| Compound | Space group | Case | experiment | Theory | Remark | Result |
|---|---|---|---|---|---|---|
| C$_3$NbTaTi | #164 | P$\bar{3}$m1 configuration, 33% heteroatomic pairs | - | GGA-PBE | - | atomic volume 11 Å³/atom |
| T1-phase NaNbO$_3$ | - | - | NaNbO3 (Pbcm): formation enthalpy = -1315.9 kJ/mol (298 K) | LAK | doubtful: it includes the strain energy of another functional's geometry | E$_{form}$ -2.7 eV per atom |
| BiSbSe$_4$Sn | - | atomically thin sheet | - | r²SCAN | - | theoretical band-gap energy 0.7 eV |
| rock-salt ScN | Fm-3m | - | ScN (Fm-3m): highest zone-centre phonon = 340.7 cm⁻¹ (film, spectroscopic ellipsometry) | LDA | without LO-TO splitting | maximum zone-center phonon frequency (no LO-TO splitting) 318 1/cm |
| Hf$_2$S$_6$Zr | #12 | under biaxial strain of -4.5% in the (001) plane | - | PBE+D3(BJ) | - | lattice parameter along the a axis 12.51 Å; b 3.453 Å; c 8.789 Å; density ρ 5.786 g/cm3; mean nearest-neighbor separation 2.512 Å; minimum first-shell distance around S 2.507 Å |
| AlGa$_2$O$_6$Sc | #146 | - | - | HSE | - | theoretical band-gap energy 6.0 eV |
| BGaNP | #187 | - | - | LDA | - | atomic volume 15 Å³/atom |
| MoReS4 | P-6m2 | - | - | r²SCAN | doubtful: it includes the strain energy of another functional's geometry | E$_{form}$ -0.7 eV per atom |
| hcp Co | #194 | under biaxial strain of -1% in the (0001) plane | unstrained Co (P63/mmc): ordered moment = 1.71 μB (powder, for Co) | GGA-PBE | - | density of states within about 0.2 eV of the Fermi energy 0.846 states/eV per atom; spin polarisation in the vicinity of the Fermi level -62.65 %; maximum local spin moment 1.639 μB |
| Cl$_2$Cu | #225 | - | - | PBE+D3 | - | density of states within about 0.2 eV of the Fermi energy 1.569 states/eV per atom; average band velocity magnitude at E$_F$ 1.695 10⁵ m/s |
| CdMnO$_6$Ti$_2$ | #146 | under biaxial strain of +0.75% in the (0001) plane | - | LDA | - | net magnetic moment μ 0.5 μB/atom |
| Te$_2$Zr | #194 | - | Te2Zr (P-3m1): density = 6.38 g/cm³ | PBE+D3(BJ) | - | density ρ 6.503 g/cm3; mean nearest-neighbor separation 2.905 Å; lattice parameter along the a axis 3.863 Å; c 13.69 Å; shortest Zr nearest-neighbor distance 2.905 Å |
| InAl3PAs3 | Pm | - | - | GGA-PBEsol | - | average electron effective mass 0.28 m₀ |
| P | - | atomically thin sheet, uniaxially strained by -0.8% along a shortest lattice vector | - | PW91 | - | theoretical E$_g$^dir 0.728 eV |
| CGe | #156 | under biaxial strain of -1.5% in the (0001) plane | - | GFN1-xTB (tight binding) | - | total energy per atom referenced to zero strain 6.898 meV per atom; mean biaxial stress (tension positive) -6.088 GPa |
| GeSiSn$_2$ | #115 | biaxially strained by +1% in the (001) plane, cell otherwise fixed | - | PBE+D3(BJ) | - | total energy per atom referenced to zero strain 2.007 meV per atom; mean biaxial stress (tension positive) 1.120 GPa |